Calculated properties

hybrid DFT (HSE06) predicts that RuP3 (C2/c) has a heat of formation of -0.65 eV/atom.

When SbSeI (Pnma) is measured, the formation enthalpy is -77.31 kJ/mol (powder, 298 K, electromotive force). optB86b-vdW gives SbSeI (Pnma) a heat of formation of -0.29 eV/atom.

r²SCAN+rVV10 gives Hg₃TiS₂Cl₆ (P3̄m1) a heat of formation of -1.12 eV/atom.

DFT (r2SCAN) predicts that GdPt₄Cd (F4̄3m) has a heat of formation of -0.87 eV/atom.

DFT (r2SCAN) gives OsGa₂As₆ (P1̄) a heat of formation of -0.14 eV/atom.

r²SCAN+rVV10 gives Hf₄HgF₂ (P3̄m1) a heat of formation of -1.44 eV/atom.

DFT (r2SCAN) predicts that ZrPtP (P63/mmc) has a heat of formation of -1.18 eV/atom.

DFT (PBE) gives CsScO2 (P63/mmc) (no spin) a heat of formation of -2.52 eV/atom.

r²SCAN+rVV10 predicts that YPt₂Sn (P6₃/mmc) has a heat of formation of -1.08 eV/atom.

DFT (r2SCAN) gives NaTaWO6 (R3) a heat of formation of -2.57 eV/atom.

DFT (r2SCAN) gives Eu₂CrO₄ (I4/mmm) a heat of formation of -3.02 eV/atom.

DFT (PBE) predicts that Pa₂Re (P6/mmm) has a heat of formation of 0.07 eV/atom.

DFT (r2SCAN) gives Cs₂AuN₃ (P4/mmm) a heat of formation of -0.23 eV/atom.

DFT (r2SCAN) predicts that NbNi₂Rh (Pmmn) has a heat of formation of -0.38 eV/atom.

r²SCAN+D4 predicts that SbAs3Se6 (P1) has a heat of formation of -0.17 eV/atom.

DFT (r2SCAN) gives SrAgGe (P6₃/mmc) a heat of formation of -0.46 eV/atom.

In the lab, Ni3S2 (R32) shows a formation enthalpy of -216 kJ/mol, or -0.4477 eV/atom (298.15 K, high-temperature oxide-melt solution calorimetry). DFT (r2SCAN) gives nickel subsulfide (Ni₃S₂) (Ia3̄d) a heat of formation of -0.23 eV/atom.

r²SCAN+rVV10 gives Sc2BrCl2 (C2/m) a heat of formation of -1.92 eV/atom.

DFT (r2SCAN) gives ZrI2Br (C2/m) a heat of formation of -1.24 eV/atom.

DFT (r2SCAN) gives C₇N (R3̄m) a heat of formation of 0.12 eV/atom.

r²SCAN+rVV10 predicts that KHf₃Te₆ (P3̄1m) has a heat of formation of -1.03 eV/atom.

When LiNH2 (I-4) is measured, the formation enthalpy is -179.5 kJ/mol (single crystal, 298 K). DFT (PBE) predicts that α-lithium amide (I4̄) has a heat of formation of -0.50 eV/atom.

DFT (PBE) gives Ba₂GdBiO₆ (C2/m) a heat of formation of -2.39 eV/atom.

DFT (PBE) predicts that Mg₂ZnAs₂ (Cmc2₁) has a heat of formation of -0.44 eV/atom.

DFT (PBE) predicts that NdSF (P4/nmm) has a heat of formation of -2.99 eV/atom.

r²SCAN+U predicts that CsMnCrF6 (Imma) has a heat of formation of -3.09 eV/atom.

DFT (PBE) gives CsW₂ReSe₃ (P2₁/m) a heat of formation of -0.46 eV/atom.

DFT (r2SCAN) gives MgCd2 (P-62m) (no spin) a heat of formation of -0.05 eV/atom.

DFT (r2SCAN) predicts that LiOs₂B (P6₃/mmc) has a heat of formation of 0.20 eV/atom.

r²SCAN+U predicts that ZnNi₅O₈ (P1) has a heat of formation of -1.11 eV/atom.

r²SCAN+rVV10 predicts that 3R-Fe₂Ga₂S₅ has a heat of formation of -0.64 eV/atom.

DFT (PBE) gives Ta₄Co₃ (I4̄3d) a heat of formation of 0.10 eV/atom.